Simulation summary

rhombohedral ordered Si0.5Sn0.5 in R-3m (-0.5% uniaxial strain along [0001]) was studied in MACE-MPA-0 (machine-learned potential), where its mean atomic volume equals 27.0 Å3/atom. BaSr2O3 in Immm was studied in MACE-MPA-0 (machine-learned potential), where its mean atomic volume equals 19.0 Å3/atom. Within LDA, half-Heusler ZrPdSn is found to have a mean atomic volume of 20.3 Å3/atom. In experiments on it, the volume is 21.05 Å³/atom (diffraction). Within LDA, trigonal InGeGaTe3 in P3m1 is found to have a mean atomic volume of 26.2 Å3/atom. Zr2CO in R-3m (at 4 GPa) was studied in LDA, where its mean atomic volume equals 11.9 Å3/atom. cubic CaCdSi in F-43m was studied in PBEsol, where its mean atomic volume equals 23.9 Å3/atom. tetragonal CdTaN2 in I41/amd was studied in optB86b-vdW, where its mean atomic volume equals 12.0 Å3/atom. Within PET-MAD-S 1.6 (machine-learned potential), ilmenite-type ZnTiO3 in R-3 is found to have a mean atomic volume of 10.3 Å3/atom. Within BLYP, MgLaZn2Ge2 in P-3m1 is found to have a mean atomic volume of 21.6 Å3/atom. Ga2NP in R3m was studied in PET-OMat-S (machine-learned potential), where its mean atomic volume equals 16.1 Å3/atom. Within PBEsol, monoclinic Mg2Hf2AsP3 in Pm is found to have a mean atomic volume of 18.7 Å3/atom. monoclinic Mo3Si4Ge2 in C2 was studied in HISS, where its mean atomic volume equals 13.5 Å3/atom. Within r²SCAN, monoclinic Rb2Na4Ag2S3O in Pm is found to have a mean atomic volume of 26.4 Å3/atom. Within SG4, tetragonal Al2GeS in I-42d (-1.5% biaxial strain in the (110) plane) is found to have a mean atomic volume of 21.2 Å3/atom. Within HSE06, low-cristobalite AlPO4 is found to have a mean atomic volume of 15.8 Å3/atom. When AlPO4 (P3221) is measured, the volume is 12.88 Å³/atom (298 K, diffraction). Within SCAN+rVV10, LaAlO3 in Imma is found to have a mean atomic volume of 10.8 Å3/atom. As measured, LaAlO3 (Pm-3m) has a volume of 11.11 Å³/atom (diffraction). Within HSE06, monoclinic Ta6C5 in C2/m (-1% biaxial strain in the (001) plane) is found to have a mean atomic volume of 11.7 Å3/atom. tetragonal CsK2AsO4 in I-42m (at 10 GPa) was studied in r2SCAN+D4, where its mean atomic volume equals 16.6 Å3/atom. Within BEEF-vdW, rhombohedral Mg6SeTe5 in R3 (+1% biaxial strain in the (10-10) plane) is found to have a mean atomic volume of 33.8 Å3/atom. orthorhombic Nb5Cr in Cmmm (at 20 GPa) was studied in HISS, where its mean atomic volume equals 15.4 Å3/atom. Within HSE06, rhombohedral CaPdO3 in R-3 is found to have a mean atomic volume of 12.5 Å3/atom. Within PBEsol, orthorhombic BaPt2P4 in Immm is found to have a mean atomic volume of 19.5 Å3/atom. Within LDA, rhombohedral Y2AsTe in R-3m is found to have a mean atomic volume of 25.3 Å3/atom. monoclinic Ba3HfTi2P6 in C2/m was studied in PET-MAD-S 1.6 (machine-learned potential), where its mean atomic volume equals 23.4 Å3/atom. Sr2TiGaN in P4/mmm was studied in r²SCAN, where its mean atomic volume equals 23.7 Å3/atom. wurtzite ZnTe (-1.5% uniaxial strain along [11-20]) was studied in Stillinger-Weber (force field), where its mean atomic volume equals 28.2 Å3/atom. In the lab, unstrained ZnTe (P63mc) shows a volume of 27.59 Å³/atom (diffraction). CaMgO2 in P3121 was studied in HSE06, where its mean atomic volume equals 13.9 Å3/atom. Within LDA, orthorhombic In2AlAs2Sb in Imm2 is found to have a mean atomic volume of 28.0 Å3/atom. cubic ScZrRhCu in F-43m was studied in r2SCAN+D3(BJ)-ATM, where its mean atomic volume equals 17.0 Å3/atom. Within OFR2, ScCo2In in Fm-3m is found to have a mean atomic volume of 14.3 Å3/atom. tetragonal SrAl2Te4 in I422 (-0.75% biaxial strain in the (001) plane) was studied in MACE-MPA-0 (machine-learned potential), where its mean atomic volume equals 33.9 Å3/atom. Within TM, trigonal NaTlAu2Te2 in P-3m1 is found to have a mean atomic volume of 26.6 Å3/atom.